{"formula": "Sr3TeO4Br2", "sg": "Amm2", "xc": "r²SCAN", "bulk modulus [GPa]": 36}
{"formula": "K2MnO3", "sg": "Cmcm", "xc": "r²SCAN+U", "enthalpy of formation [eV per atom]": -1.84}
{"formula": "K3FeAs2O6", "sg": "P-3m1", "xc": "r²SCAN+U", "largest site-resolved magnetic moment [μB]": 4.04, "magnetisation μ0M [T]": 0.00, "min(E_non-FM) − EFM [meV per magnetic atom]": -3}
{"formula": "Th3CoSi2", "sg": "Pnma", "xc": "r²SCAN", "D_calc [g/cm^3]": 9.56, "E_hull (compound itself excluded from the hull) [meV per atom]": 16, "cohesive energy Ec [eV per atom]": 5.92, "electronic density of states at the Fermi level N(EF) [per eV per atom]": 0.60}
{"formula": "ordered Hf0.5Ti0.5O2", "sg": "P2_12_12", "xc": "HSE06", "enthalpy of formation [eV per atom]": -3.37, "observed": "HfTiO4 (orthorhombic alpha-PbO2 type, disordered, Pbcn): formation enthalpy -2034 kJ/mol (powder, 298 K, oxide-melt solution calorimetry with tabulated oxide enthalpies)"}
{"formula": "Ca6MnN5", "sg": "P6_3/mcm", "xc": "r²SCAN", "net spin moment [Bohr magnetons per atom]": 0.00}
{"formula": "orthorhombic CaVO3", "sg": "Pnma", "xc": "r²SCAN+U", "largest site-resolved magnetic moment [μB]": 0.75, "magnetisation μ0M [T]": 0.00, "min(E_non-FM) − EFM [meV per magnetic atom]": -35}
{"formula": "CaPt2In7", "sg": "I4/mmm", "xc": "r²SCAN+rVV10", "modulus of rigidity (G) [GPa]": 35, "E [GPa]": 91}